formula & symmetry & method & result & lab value \\
\hline
BaNbO3F & Cmc21 & DFT (r2SCAN) & E$_{form}$ -3.37 eV atom⁻¹ & - \\
K2TeSe2 & Immm & DFT (r2SCAN) & calculated E$_g$ 0.69 eV & - \\
lutetium sulfide (Lu$_2$S$_3$) & Pnma, orthorhombic & hybrid DFT (HSE06) & calculated E$_g$ 1.42 eV & Lu2S3 (R-3c): band gap = 3.2 eV \\
MnP-type palladium monogermanide & - & r2SCAN, from the optical spectrum & Drude plasma energy ħω_p 5.16 eV & - \\
Na$_3$SbTe$_4$ & I$\bar{4}$3m, cubic & hybrid DFT (HSE06) & calculated minimum direct energy gap 0.41 eV & - \\
SnAgMgLi & F$\bar{4}$3m, cubic & DFT (r2SCAN) & volume per atom 18.7 A^3/atom & - \\
Li10Zn4O9 & P42/nmc & Boltzmann equation in r2SCAN & r2SCAN BTE coherent share of κ$_{lat}$ at 300 K 13 %; mean phonon Γ/ω at 300 K (r2SCAN BTE) 2.3 % & - \\
ZnLi$_4$N$_2$ & R$\bar{3}$m, rhombohedral & hybrid DFT (HSE06) & calculated minimum direct energy gap 3.12 eV & - \\
SrLa2Cd2H2 & I4/mmm & DFT-LDA & net magnetic moment μ 0.00 μB/atom & - \\
ZrHfS$_2$ & P$\bar{6}$m2, hexagonal & DFT (r2SCAN) & net magnetic moment μ 0.00 μB/atom & - \\
Be$_2$LiKF$_6$ & P1, triclinic & r2SCAN+rVV10 & volume per atom 12.2 A^3/atom & - \\
SnHg$_3$F$_6$ & Pa$\bar{3}$, cubic & DFT (r2SCAN) & net magnetic moment μ 0.00 μB/atom & - \\
cubic Ca3AsBr3 & Pm-3m & HSE06+D3 & calculated minimum direct energy gap 2.43 eV; theoretical density 3.63 g/cc; E$_{hull}$ (compound itself excluded from the hull) 7 meV atom⁻¹ & - \\
BeCN$_2$ & Pc, monoclinic & r2SCAN+rVV10, averaged at 300 K & mean hole effective mass m$_h$* 0.83 m_0 & - \\
Nb$_2$TiGeC$_2$ & P6$_3$/mmc, hexagonal & PBEsol, Reuss's bound at 300 K & Reuss-averaged bulk modulus at 300 K (PBEsol) 209.2 GPa & - \\
Pd$_2$HgLi$_2$O$_4$ & C2/m, monoclinic & DFT (r2SCAN) & net magnetic moment μ 0.00 μB/atom & - \\